DFT results

## Cu2InAlO4 in #164
PBEsol results
unit-cell parameter a: 3.069 angstrom
cell parameter along the c axis: 11.54 angstrom
mass density: 5.875 g cm⁻³
average distance from each atom to its closest neighbor: 1.893 angstrom
shortest interatomic contact: 1.835 angstrom

## ScSnSe2I in #119, indium dopant on a tin site (InSn), 1 out of 5
PBE results
unit-cell parameter a: 4.489 angstrom
cell parameter along the c axis: 16.83 angstrom
doped-site bond distance d_avg, averaged over the 6 nearest neighbours: 3.073 angstrom
relative variation of the volume per atom: -0.881 %

## LiAlO2 in P3m1, Co substituting for Al, 1 in 9
PBEsol results
unit-cell parameter a: 3.048 angstrom
cell parameter along the c axis: 5.007 angstrom
doped-site bond distance d_avg, averaged over the 4 nearest neighbours: 1.934 angstrom
relative variation of the volume per atom: 1.207 %

## ZrBr3 in #193, iodine dopant on a bromine site (IBr), 16.7% I substitution
PBE+D3(BJ) results
unit-cell parameter a: 6.878 angstrom
cell parameter along the c axis: 6.222 angstrom
doped-site bond distance d_avg, averaged over the 2 nearest neighbours: 2.882 angstrom
relative variation of the volume per atom: 4.483 %

## PbSrTi2O6 in P4mm, Sc substituting for Sr, 1 in 4
PBE results
unit-cell parameter a: 3.894 angstrom
cell parameter along the c axis: 8.601 angstrom
doped-site bond distance d_avg, averaged over the 12 nearest neighbours: 2.703 angstrom
relative variation of the volume per atom: 3.289 %

## Hf3GeO8 in #215
PBE results
unit-cell parameter a: 5.077 angstrom

## BiSbSe2Te in #10, phosphorus dopant on a selenium site (PSe) (next to 1 Bi and 2 Sb), 12.5% P substitution
PBE+D3(BJ) results
unit-cell parameter a: 7.157 angstrom
b-axis lattice constant: 4.102 angstrom
cell parameter along the c axis: 9.886 angstrom
doped-site bond distance d_avg, averaged over the 3 nearest neighbours: 2.703 angstrom
relative variation of the volume per atom: -2.805 %

## WSeTe in #164
rev-vdW-DF2 results
unit-cell parameter a: 3.418 angstrom
cell parameter along the c axis: 13.62 angstrom
mass density: 9.410 g cm⁻³
average distance from each atom to its closest neighbor: 2.616 angstrom
average layer-to-layer distance: 6.810 angstrom

## La2BiO2 in #139
PBEsol results
unit-cell parameter a: 4.030 angstrom
cell parameter along the c axis: 14.06 angstrom
lab value: a = 4.084 Å (powder)

## GeSc2Te4 in I-4m2, Zn substituting for Sc (site 2 of 2), 1 in 10
PBE results
remark: doubtful: the cells may differ in a second way, such as a distortion that only some of them made, so their differences needn't come from the stated change
unit-cell parameter a: 5.942 angstrom
cell parameter along the c axis: 11.77 angstrom
relative variation of the volume per atom: 0.932 %

## W3Mo2N5 in #8, tantalum dopant on a tungsten site (TaW) (site 3 of 3), 16.7% Ta substitution
r2SCAN results
unit-cell parameter a: 7.568 angstrom
b-axis lattice constant: 2.869 angstrom
cell parameter along the c axis: 9.978 angstrom
doped-site bond distance d_avg, averaged over the 6 nearest neighbours: 2.181 angstrom
relative variation of the volume per atom: 0.617 %

## SnPtS2Se2 in #156
r2SCAN+D3(BJ) results
unit-cell parameter a: 3.683 angstrom
cell parameter along the c axis: 11.37 angstrom